crystal  space group  system  observed  functional  remark  result
hexagonal Ni$_{3}$Pd$_{3}$Na$_{2}$Ge$_{4}$  P6/mmm  uniaxial strain ∥ [0001]: -1%  -  PET-OMat-S (machine-learned potential)  -  E$_{strain}$ 0.656 meV per atom; σ (uniaxial, tension positive) -1.253 GPa
monoclinic AlScN$_{2}$  Cm  (010)-plane biaxial strain: -0.5%  -  DFT-PBEsol  -  CBM effective mass 1.07 m_e
PdCuSn8  C222  -2.4% uniaxial strain along [100]  -  PBE+SOC  -  D(E) averaged from about 0.2 eV below to about 0.2 eV above E$_{F}$ 0.394 states/eV per atom
tetragonal ZnLiPS$_{4}$  I$\bar{4}$  (001)-plane biaxial strain: -1.5%  unstrained ZnLiPS4 (I-4): a = 5.738, c = 8.914 Å (diffraction)  DFT-PBEsol  -  lattice constant a 5.637 Å; c-axis lattice parameter 9.062 Å; mass density 2.670 g/cm³; ⟨d$_{NN}$⟩ 2.139 Å; minimum first-shell distance around P 2.052 Å; distance from phosphorus to the furthest atom in its first coordination sphere 2.052 Å
tetragonal Ag$_{4}$OI$_{2}$  I4/mmm  -  -  DFT-PBEsol  -  enthalpy of formation -0.15 eV per atom
hexagonal MoMnN$_{2}$  P$\bar{6}$m2  -  -  DFT (LDA)  -  computed E$_{g}$ 0.00 eV
monoclinic Ti$_{2}$ZrHfO$_{8}$  P2  -  -  DFT-r2SCAN  -  computed min. direct gap 3.148 eV
hexagonal HfN  P6$_{3}$/mmc  -  HfN (Fm-3m): volume 11.53 Å³/atom (diffraction)  DFT-PBEsol  -  atomic volume 11.8 Å3/atom
trigonal WNb$_{6}$C$_{2}$O$_{5}$  P3m1  using the Nb$_{6}$WC$_{2}$N$_{5}$ cell parameters  -  DFT-PBE  -  D(E) averaged from about 0.4 eV below to about 0.4 eV above E$_{F}$ 0.407 states/eV per atom
trigonal Mg$_{2}$HgSe$_{3}$  P$\bar{3}$m1  -  -  DFT-PBE  without LO-TO splitting  top zone-centre optical mode 288 cm^-1
hexagonal MoW$_{2}$ZrS$_{8}$  P$\bar{6}$m2  -  -  DFT (LDA)  doubtful: it includes the strain energy of another functional's geometry  enthalpy of formation -1.16 eV per atom
CuCd4Sb3  P-6m2  at 1 GPa  -  DFT-r2SCAN  -  computed E$_{g}$ 0.00 eV